Compound & Symmetry & Case & Theory & Remark & Calculated bandgap [eV] & expt. \\
\hline
TaSb$_{2}$ & C2/m, No. 12 & - & PBEsol & - & 0.0 & band gap 0 eV (a metal, no gap) \\
AgAl$_{3}$ & I4/mmm, No. 139 & - & vdW-DF-cx & - & 0.0 & - \\
ordered AlP$_{0.5}$Sb$_{0.5}$ & P$\bar{4}$m2, No. 115 & uniaxial strain ∥ [001]: +0.75% & HSE06 & - & 1.2 & - \\
B3 AlAs & - & -1% (111) biaxial strain & GW (G0W0 from PBEsol) & - & 1.9 & unstrained AlAs (F-43m): band gap 2.16 eV (298 K) \\
zinc blende CdS & - & - & PBEsol & - & 1.0 & band gap 2.4 eV (zincblende, 300 K, direct) \\
RbBiS$_{2}$ & R$\bar{3}$m, No. 166 & - & GW (G0W0 from PBEsol) & - & 2.1 & band gap 1.36 eV (300 K, thermal gap) \\
Li$_{2}$ZrN$_{2}$ & P$\bar{3}$m1, No. 164 & uniaxial strain ∥ [11$\bar{2}$0]: -1% & LAK & - & 2.3 & - \\
ordered Sc$_{0.5}$In$_{0.5}$N & R3m, No. 160 & - & r²SCAN & - & 1.7 & - \\
vacancy-ordered double perovskite Cs2TeCl6 & Fm-3m & - & PBEsol & - & 2.6 & optical gap 3.15 eV (powder, 300 K, UV-vis absorption) \\
zincite (ZnO) & - & -1% (0001) biaxial strain & PW91 & - & 0.7 & unstrained ZnO (P63mc): band gap 3.37 eV (300 K) \\
wurtzite ZnS & P63mc & -3% biaxial strain in the (0001) plane & r²SCAN & - & 2.8 & unstrained ZnS (2H, P63mc): band gap 3.91 eV (2 K, gap at Gamma) \\
fcc Al & - & - & PBEsol & - & 0.0 & band gap 0 eV (a metal, no gap) \\
Li$_{2}$CuSb & F$\bar{4}$3m, No. 216 & - & PBE0 & - & 1.5 & - \\
ordered Sn$_{0.375}$Si$_{0.625}$ & P$\bar{4}$m2, No. 115 & - & HSE06@PBE & - & 0.7 & - \\
NbC & P6$_{3}$/mmc, No. 194 & in the NbN lattice & PBEsol & - & 0.0 & unstrained NbC (Fm-3m): band gap 0 eV (a metal, no gap) \\
epsilon-HfH$_{2}$ & I4/mmm, No. 139 & - & LAK & - & 0.0 & - \\
α-MoB$_{2}$ & - & P = 5 GPa & LDA & - & 0.0 & MoB2 (hexagonal, P6/mmm) at ambient pressure: band gap 0 eV (metallic, no gap) \\
ordered GaSb$_{0.25}$As$_{0.75}$ & P$\bar{4}$3m, No. 215 & - & LDA & doubtful: so small a gap may close between the k-points & 0.0 & GaSb0.25As0.75 (alloy, F-43m): band gap 1.08 eV (film, 300 K, photoemission) \\
NaCl-type LiBr & - & - & PBEsol & - & 5.0 & band gap 7.9 eV \\
ordered Ta$_{0.5}$Nb$_{0.5}$Si$_{2}$ & P4/mmm, No. 123 & - & optB88-vdW & - & 0.0 & - \\
zinc blende Si$_{0.5}$Ge$_{0.5}$ & F$\bar{4}$3m, No. 216 & -1% (001) biaxial strain & HSE06 & - & 1.0 & Si0.5Ge0.5 (alloy, amorphous): optical gap 1.45 eV (film, hydrogenated a-Si,Ge:H, about 50 at.% Ge, glow discharge, Tauc plot) \\
rutile GeO$_{2}$ & - & - & PBEsol & - & 1.6 & band gap 4.68 eV (rutile, 10 K, optical absorption) \\
α-Sn & Fd-3m & +1% biaxial strain in the (001) plane, other dimensions held & PBE & - & 0.0 & unstrained Sn (α, Fd-3m): band gap 0.0 eV (300 K) \\
zinc blende GaAs & - & P = 8 GPa & PBE & - & 1.2 & GaAs (sphalerite, F-43m) at ambient pressure: band gap 1.42 eV (298 K) \\
rhombohedral Sr2AsBr & #166 & - & HSE06@PBE & - & 2.1 & - \\
zinc blende CdTe & F$\bar{4}$3m, No. 216 & +1.5% (001) biaxial strain & PBE & - & 0.5 & unstrained CdTe (cubic, F-43m): band gap 1.45 eV \\
W & Im$\bar{3}$m, No. 229 & -1% (111) biaxial strain & r²SCAN & - & 0.0 & unstrained W (Im-3m): band gap 0 eV (a metal, no gap) \\
GaBP2 & R3m & +3% biaxial strain in the (0001) plane & PBE0@PBE & - & 2.1 & - \\
KMgH3 & Pm-3m & -2.25% uniaxial strain along [111] & HSE06 & - & 3.7 & - \\
Cs2NaYCl6 & Fm-3m & - & PBE & - & 5.1 & - \\
O3-NaScO2 & R-3m & - & HSE06 & - & 5.8 & - \\
W$_{2}$IrCu & Pmm2, No. 25 & - & r2SCAN+D3(BJ)-ATM & - & 0.0 & - \\